Task: estimate the r²SCAN+D4 result for K₂WO₄ in C2/m.
Answer: formation energy per atom -2.38 eV/atom
Experiment gives it a formation enthalpy of -1580 kJ/mol (monoclinic).

Task: estimate the vdW-DF-cx result for Ba₄B₁₁O₂₀F in Cmc2₁.
Answer: formation energy per atom -2.79 eV/atom

Task: estimate the BEEF-vdW result for Pt₂B in P6₃/mmc.
Answer: formation energy per atom -0.16 eV/atom

Q: What does DFT (PBE) give for Pd₃Pb in Pm3̄m?
A: The formation energy per atom is -0.28 eV/atom.
When it is measured, the formation enthalpy is -118 kJ/mol (give or take 0.032, by direct synthesis calorimetry).